Computed values

LaMoN3 in P21/m (+2% (001) biaxial strain) was studied in GAM, where its calculated Eg (direct) equals 1.436 eV.
Within DD-r2SCANH, Ta2SnO6 in C2/c (+2% uniaxial strain along [010]) is found to have a calculated Eg (direct) of 3.657 eV.
Cs2InBiI6 in R3 was studied in HSE06, where its calculated Eg (direct) equals 0.795 eV and its harmonic mean of the directional hole effective masses equals 0.074 m0.
stannite Cu2CdSnS4 in I-42m was studied in HSE06, where its calculated Eg (direct) equals 1.234 eV. Experiment gives Cu2CdSnS4 (I-42m) a band gap of 1.29 eV (stannite, direct).
alpha-cristobalite GeO2 (strained +2.4% in shear between [100] and [001]) was studied in DD-PBE0, where its calculated Eg (direct) equals 7.489 eV. Experiment gives unstrained GeO2 (rutile, P42/mnm) a band gap of 4.68 eV (10 K, optical absorption).
Within HISS, COS in R3m (P = 2 GPa) is found to have a calculated Eg (direct) of 6.571 eV.
Within B3LYP, CBr4 in C2/c is found to have a calculated Eg (direct) of 4.390 eV.
ordered AgCuAl0.5In0.5GaSe2Te2 in C2 (+1% (100) biaxial strain) was studied in HSE06, where its calculated Eg (direct) equals 1.175 eV.
Within r2SCAN+D3(BJ), C18H12ClN3O3 in P-1 (remark: doubtful: the cell isn't fully relaxed) is found to have a calculated Eg (direct) of 2.353 eV.
ordered InGaTe1.5S1.5 in Cm was studied in PBEsol+D3, where its calculated Eg (direct) equals 0.218 eV.
Ti3Si4C7 in R3m (at 4.5 GPa) was studied in BEEF-vdW, where its calculated Eg (direct) equals 1.241 eV.
MgGa2SnN4 in Pmm2 was studied in r2SCAN, where its calculated Eg (direct) equals 1.083 eV.